Calculated properties

Crystal & Space group & System & Method & Remark & Result & experiment \\
\hline
CaBe2CS & P3m1 & - & PBE & - & formation energy per atom -0.54 eV atom⁻¹ & - \\
YLuTa$_{2}$O$_{8}$ & C2 & Lu$_{Ta}^{×}$ (site 1 of 2), simulation box of 24 atoms & PBE & - & mean radial displacement of the defect's first coordination shell (positive outward) 0.225 angstrom; displacement d$_{max}$ of the most displaced host atom 0.267 angstrom & - \\
MgCdZnO$_{3}$ & Cm & Va$_{Cd}^{×}$ (site 2 of 2), simulation box of 36 atoms & PBE & - & total spin moment per cell 1.999 μ_B; maximum spin magnetic moment on a single atom 0.297 μ_B & - \\
GeSi$_{2}$ & P3m1 & As$_{Si}$ (next to 4 Si), site fraction 1/16 & MS2 & doubtful: it includes the strain energy of another functional's geometry & energy of substitution 0.66 eV & - \\
K$_{2}$GeAs$_{2}$ & Ibam & Va$_{K}^{×}$, 30 atoms per supercell, pure elements as reference & r2SCAN+D3(BJ) & doubtful: it includes the strain energy of another functional's geometry & energy of formation 2.40 eV & - \\
NiAs-type CrSb & P63/mmc & - & PBE & - & mean atomic volume 20.6 A^3/atom & volume = 19.88 Å³/atom (diffraction) \\
rutile TiO2 & P42/mnm & - & HSE06 & - & calculated largest eigenvalue gap in the neighborhood of the Fermi level 3.381 eV; calculated occupied-unoccupied gap 3.381 eV & band gap = 3.0 eV (rutile, bulk) \\
Mo$_{3}$TlSe$_{3}$ & P6$_{3}$/m & - & MACE-MPA-0 (machine-learned potential) & - & mean atomic volume 24.1 A^3/atom & - \\